DFT results

PBE+D3(BJ) gives ordered In₀.₅Ga₀.₅As₀.₅Sb₀.₅ (R3m, #160) (-4.5% equibiaxial strain in (0001)) an electronic density of states near the Fermi level (within about 0.2 eV) of 0.168 states/eV per atom, an average electron speed at the Fermi level of 4.568 10⁵ m/s, a strain energy of 37.20 meV per atom and an average in-plane normal stress (+ tensile, − compressive) of -4.618 GPa. r2SCAN meta-GGA gives indium monoselenide (I4/mcm, #140) (remark: without LO-TO splitting) a maximum zone-center phonon frequency (no LO-TO splitting) of 234 cm-1. In the lab, InSe (gamma (layered), R3m) shows a highest zone-centre phonon of 227 cm⁻¹ (Raman). r2SCAN meta-GGA predicts that hafnium nitride (P6₃/mmc, #194) has an electronic density of states near the Fermi level (within about 0.2 eV) of 0.320 states/eV per atom and an average electron speed at the Fermi level of 6.315 10⁵ m/s. MACE-MPA-0 (machine-learned potential) predicts that ordered Mg₀.₂Zn₀.₈O (Cm, #8) has an enthalpy of formation of -1.81 eV/atom. DFT (PBE) gives Pt2Si3 (P-3m1) an enthalpy of formation of -0.33 eV/atom. DFT (PBE) predicts that a sheet of Hf4SSe7 has an electron affinity of 4.97 eV. r2SCAN+D3(BJ) predicts that AgGaSSe (Amm2, #38) (remark: doubtful: it includes the strain energy of another functional's geometry) has an enthalpy of formation of -0.34 eV/atom. DFT (PBEsol) gives a free-standing 2D crystal of AlVTe₄ (strained -0.8% along both in-plane axes) a mean nearest-neighbour distance of 2.706 Å, a thickness d from the bottommost to the topmost atom of 3.531 Å, a shortest center-to-vertex distance in the V coordination polyhedron of 2.667 Å and a maximum first-shell bond length around vanadium of 2.735 Å. PET-MAD-S 1.6 (machine-learned potential) predicts that nickel diantimonide (Pnnm, #58) has a volume of 21.2 Å3/atom. Measurements on it find a volume of 20.95 Å³/atom (diffraction). r2SCAN meta-GGA predicts that ordered SnS₀.₂₅Se₀.₂₅Te₀.₅ (Pm, #6) (-0.8% equibiaxial strain in (001)) has a strain energy of 0.535 meV per atom and an average in-plane normal stress (+ tensile, − compressive) of -0.339 GPa. HSE06@PBE predicts that a free-standing 2D crystal of ordered GaTe₀.₅Se₀.₅ has a computed E_g of 1.97 eV. DFT (PBE) gives orthorhombic tridymite (silica) (C222₁, #20) (+1% equibiaxial strain in (001)) a frequency of the lowest Γ-point optical mode (negative values denote imaginary frequencies) of 37.73 cm-1. DFT (PBE) predicts that Ti₄MoN₅ (R3̄m, #166) has an electronic density of states near the Fermi level (within about 0.2 eV) of 0.419 states/eV per atom. r2SCAN+rVV10 predicts that Hf2SnPtS8 (P2/m) (-2.4% uniaxial strain along [100], other dimensions held) has a computed E_g of 0.89 eV. DFT (PBE) gives CuAl3 (Cmmm) an electronic density of states near the Fermi level (within about 0.2 eV) of 0.347 states/eV per atom, an average electron speed at the Fermi level of 11.38 10⁵ m/s, a Voigt–Reuss–Hill shear modulus of 39.98 GPa, a modulus of elasticity (Hill average) of 104.9 GPa, a Poisson's ratio ν_H in the Hill approximation of 0.312 and a longitudinal wave velocity of the polycrystalline aggregate of 6.088 km/s. MACE-MPA-0 (machine-learned potential) gives Fe₂Pt₃Mn₃ (P4mm, #99) a C44 of 104.4 GPa, a Poisson's ratio ν_H in the Hill approximation of 0.213, a longitudinal wave velocity of the polycrystalline aggregate of 4.037 km/s, a polycrystalline shear wave velocity of 2.437 km/s and a Θ_D (elastic) of 336.0 K. MACE-MPA-0 (machine-learned potential) predicts that B2 ScRu (Pm3̄m, #221) (at p = 8 GPa) (remark: without LO-TO splitting) has a maximum zone-center phonon frequency (no LO-TO splitting) of 183 cm-1. HSE06 hybrid DFT predicts that SrCaZrTiO6 (P-42c) (+2% uniaxial strain along [001]) has a computed E_g (direct) of 4.422 eV. PET-OMAD-S (machine-learned potential) predicts that Pt₅Pd₃Si₈ (Pm, #6) (at p = 1.5 GPa) has a volume of 14.6 Å3/atom. DFT (PBEsol) gives ordered W₀.₂₅Mo₀.₇₅ (P4/mmm, #123) (+0.75% equibiaxial strain in (001)) a volume of 15.6 Å3/atom. PBE+U gives GdGaB₄ (Cmmm, #65) a maximum local spin moment of 6.870 Bohr magnetons. DFT (PBE) predicts that ordered BaZr₀.₅Ti₀.₅O₃ (Fm3̄m, #225) (at p = 5 GPa) has a static ε_r of 95.7. DFT (PBEsol) predicts that a sheet of ReW2S3Se3 has an enthalpy of formation of -0.55 eV/atom. r2SCAN meta-GGA gives HgZn5Se6 (Pm) (-1% biaxial strain in the (001) plane) a hole conductivity effective mass (directional harmonic mean) of 0.281 m0, a strain energy of 1.921 meV per atom and an average in-plane normal stress (+ tensile, − compressive) of -1.237 GPa. DFT-LDA gives GaBN2 (R3m) a bulk modulus of 255 GPa. DFT (PBEsol) predicts that K2CuSbCl6 (Fm-3m) has an enthalpy of formation of -1.26 eV/atom. DFT (PBE) gives ordered Cd₀.₅Zn₀.₅S₀.₅Se₀.₅ (P3m1, #156) (fixed HgZnSSe cell) a mean nearest-neighbour distance of 2.490 Å and a mean Cd-site bond distance (CN = 4) of 2.617 Å. r2SCAN meta-GGA gives Au₂Ni₃Sn₂ (Cm, #8) (uniaxially strained by -0.8% along [010]) an electronic density of states near the Fermi level (within about 0.2 eV) of 0.618 states/eV per atom. DFT (PBE) predicts that hafnium oxide (P4₂/nmc, #137) (remark: doubtful: it includes the strain energy of another functional's geometry) has an E − E_fluorite of -35.55 meV per atom. DFT (PBEsol) gives RuNi₂Cu₂ (C2/m, #12) (+3% equibiaxial strain in (100)) a lattice parameter a of 8.022 Å, a b lattice parameter of 3.653 Å, a c-axis length of 5.830 Å, a mass per unit volume of 9.811 g/cc, a mean nearest-neighbour distance of 2.466 Å and a shortest center-to-vertex distance in the Ni coordination polyhedron of 2.485 Å. PET-MAD-S 1.6+D3(BJ) (machine-learned potential) gives cubic double perovskite BYNO ((111) biaxial strain, ε_∥ = +1%, ε_⊥ = 0) a strain energy of 2.966 meV per atom and an average in-plane normal stress (+ tensile, − compressive) of 3.106 GPa. HSE06 hybrid DFT gives In₂BAlN₄ (I4̄, #82) a computed E_g (direct) of 2.638 eV.